DFT results

Compound, Space group, System, expt., Theory, Theoretical bandgap energy [eV]
NaLaCu2I6, "R-3, No. 148", -, -, PBEsol, 2.2
CoNi3Ge2Si2, "Pm, No. 6", -, -, r²SCAN, 0.0
BaSrLaTaO6, "Cm, No. 8", -, -, HSE06, 5.2
Si6CSn4Ge, "P1, No. 1", -, -, HSE06, 0.4
ZrSeS, P-4m2, +1% uniaxial strain along [100], "unstrained ZrSeS (alloy, P-3m1): band gap = 1.32 eV (optical absorption)", N12, 0.0
Ge4Si7C, "P3m1, No. 156", on the lattice of Sn4Si7C, -, MGGAC, 0.0
Ca2Sn2SeS3, "I4/mmm, No. 139", -, -, HSE06, 0.0
BaBiO3, Pm-3m, at 16 GPa, -, HSE06, 0.0
Tl2Ti2O7, "C2/m, No. 12", -, -, PBEsol, 1.7
stannite Cu2HgGeS4, -, +1% uniaxial strain along [100], "unstrained Cu2HgGeS4 (high-temperature orthorhombic, Pmn21): band gap = 1.6 eV", PBEsol+SOC, 0.0
Fe5Pt4Ni4, "I4/m, No. 87", at 2 GPa, -, PBEsol, 0.0
Cu2PbSe2Te, "Imm2, No. 44", -, -, OFR2, 0.0
AgGaP2Se6, "P-31c, No. 163", -1% biaxial strain in the (0001) plane, "unstrained AgGaP2Se6 (α, orthorhombic, Pbca): band gap = 2.6 eV", r2SCAN+D3(BJ), 0.9
CuAgN2C2O2, "P-1, No. 2", P-1 order with 0% unlike pairs, -, LDA, 0.0
CsInCuSe2, "Cmme, No. 67", -, -, HSEsol+SOC, 0.0
Mg3HfTi2Ag6, "Cmmm, No. 65", -, -, HSE06, 0.0